Within DFT-r2SCAN, CuV2O4 in Fd-3m (remark: not the ground state) is found to have a lowest zone-center optical phonon frequency (negative if imaginary) of 115.9 cm⁻¹.
Within sX-LDA, Pt4S2Se5Te in P3m1 is found to have a calculated VBM–CBM gap of 0.00 eV.
intermetallic BaCdSn in Imm2 was studied in DFT-PBEsol, where its K_0 equals 37 GPa.
Within r2SCAN+D3(BJ), sodium lithium magnesium telluride (NaLiMgTe2) in P3m1 is found to have a hole effective mass (harmonic mean over directions) of 0.690 m_e.
Rh3Al5 in Cmm2 was studied in DFT-HSE06, where its near-Fermi-level density of states (DOS, window half-width ≈ 0.2 eV) equals 0.327 states/eV per atom.
titanium niobium carbide (Ti3NbC4) in R-3m was studied in optB88-vdW, where its V/N equals 10.5 Å^3/atom.
Within r2SCAN+D3(BJ)+SOC, Ag2HgGeTe4 in I-4 (-0.75% biaxial strain in the (001) plane) is found to have a ΔE vs. the undeformed cell of 0.422 meV per atom and a mean in-plane stress (negative in compression) of -0.285 GPa.
Within DFT-HSE06, Zn2SSe in I-42d is found to have a V/N of 21.5 Å^3/atom.
antiperovskite Ca3NBi in Pm-3m (under 0.5 GPa) was studied in DFT-PBEsol, where its calculated lowest direct bandgap equals 0.297 eV.
Experimentally, SiS2 (bulk chain structure of edge-sharing tetrahedra, Ibam) has a highest zone-centre phonon of 630 cm⁻¹ (Raman). SiS2 in Pna21 was studied in DFT-r2SCAN (remark: without LO-TO splitting), where its highest Γ-point phonon frequency equals 572 cm⁻¹.
Within DFT-PBEsol, aluminum scandium indium nitride (AlScIn2N4) in Cmmm is found to have a V/N of 11.2 Å^3/atom.
Ag2Zr2Zn in I4/mmm was studied in r2SCAN+rVV10, where its calculated VBM–CBM gap equals 0.00 eV.
Within r2SCAN+D4, barium calcium sulfide (Ba2CaS3) in P-3m1 is found to have a calculated VBM–CBM gap of 2.47 eV.
Within BEEF-vdW, strontium copper oxide (SrCu2O2) in I41/amd is found to have a lowest zone-center optical phonon frequency (negative if imaginary) of 57.51 cm⁻¹.
intermetallic NbIr3 in P63/mmc was studied in mBEEF (remark: doubtful), where its near-Fermi-level density of states (DOS, window half-width ≈ 0.2 eV) equals 0.313 states/eV per atom.
Cu4Zn2Si2Se5S3 in P1 was studied in DD-RSH-CAM, where its calculated VBM–CBM gap equals 2.64 eV.